First-principles data

FeBiO4 (I41/a) (P = 6 GPa) was studied in HSE12, where its calculated band gap equals 0.00 eV.
Within PBEsol+DMFT, Fe7Ni9 (I4/mmm) (remark: not the ground state) is found to have a calculated band gap of 0.00 eV.
Within PBEsol+DMFT, Fe2Co (P-3m1) (biaxially strained by +2.4% in the (0001) plane) is found to have a calculated band gap of 0.00 eV.
Within MACE-MPA-0 (machine-learned potential), Fe3GaSn2 (P6/mmm) (remark: not the ground state) is found to have a volume of 17.0 Å³ per atom.
ZrV2C (Cmcm) (biaxially strained by +1.2% in the (010) plane) was studied in r2SCAN, where its longest distance from C to its first shell of neighbours equals 2.594 Å and its strain normal to the (010) plane equals -0.855 %.
Within PET-OMat-S (machine-learned potential), Mo6PtNi2 (P-3m1) is found to have a volume of 14.9 Å³ per atom.
Within HSE06, YbIn2O4 (C2/m) (remark: 4f levels left out) is found to have a calculated smallest direct gap of 1.938 eV.
Within r2SCAN, TaNb5As6 (Amm2) is found to have a density of states within about 0.4 eV of the Fermi level of 0.242 states/eV per atom.
Within r2SCAN, Ga2Al2B3P7 (R3m) is found to have a lattice constant a of 3.580 Å, a lattice constant c of 62.56 Å, a density of 3.175 g/cm³ and a mean distance to the nearest neighbour of 2.130 Å.
Within PBEsol, BaSrCu2S2F2 (P4mm) is found to have a shear modulus (Hill average) of 34.72 GPa, a Young's modulus (Hill average) of 89.82 GPa, an elastic constant C11 of 131.7 GPa, an elastic constant C12 of 34.67 GPa and an elastic constant C13 of 54.28 GPa.
Rb4BeAsP (Cm) was studied in r2SCAN, where its energy relative to the R3m order equals -0.520 meV/atom.
Zn2Hg2SSe3 (P3m1) (biaxially strained by +2.4% in the (0001) plane) was studied in PET-MAD-S 1.6 (machine-learned potential), where its energy relative to the unstrained cell equals 8.421 meV/atom and its mean in-plane stress, positive in tension equals 2.180 GPa.
Fe14AlPb (Cmmm) was studied in r2SCAN, where its formation energy equals 0.09 eV per atom.
Ge2STe (R3m) (+1.5% (0001) biaxial strain, out-of-plane dimension fixed) was studied in HSE06@PBE, where its calculated smallest direct gap equals 0.596 eV.
C6H14O5 (C2) (P = 3 GPa) was studied in HSE06+D3(BJ) (remark: without LO-TO splitting), where its highest zone-center phonon frequency equals 3420 cm⁻¹.
Cd3SnSe3Te (Amm2) was studied in LDA (remark: doubtful: it includes the strain energy of another functional's geometry), where its formation energy equals -0.37 eV per atom.
InBiSe2 (R3m) was studied in rVV10, where its calculated smallest direct gap equals 0.291 eV.
Ti3MoAl2 (P4/mmm) was studied in HSE06, where its density of states within about 0.2 eV of the Fermi level equals 0.327 states/eV per atom.
Within MACE-MPA-0 (machine-learned potential), RbO4Cl (P42/nmc) is found to have a volume of 18.8 Å³ per atom. Experiment gives RbO4Cl (Pnma) a volume of 16.82 Å³/atom (diffraction).
strontium metaniobate (SrNb2O6) (P-31m) (-2.4% (0001) biaxial strain, out-of-plane dimension fixed) was studied in HSE06, where its mean distance to the nearest neighbour equals 2.018 Å, its shortest distance from Nb to its first shell of neighbours equals 1.958 Å and its longest distance from Nb to its first shell of neighbours equals 1.958 Å.
Within HLE16, Cs3Tl2GaO6 (C2/m) (remark: doubtful) is found to have a hole mass (harmonic mean over directions) of 2.289 m_e.
Within WC, W3MoO12 (I4mm) is found to have a formation energy of -2.14 eV per atom.
Within SevenNet-l3i5 (machine-learned potential), HfRu3C (Pm-3m) (biaxially strained by -1.6% in the (110) plane) is found to have an energy relative to the unstrained cell of 7.110 meV/atom and a mean in-plane stress, positive in tension of -5.284 GPa.
Within PET-OMat-S (machine-learned potential), Ta2Mo4C3 (C2/m) (ordered C2/m structure with 44% unlike-atom pairs) is found to have an energy relative to the C2/m order with 50% unlike pairs of 20.52 meV/atom.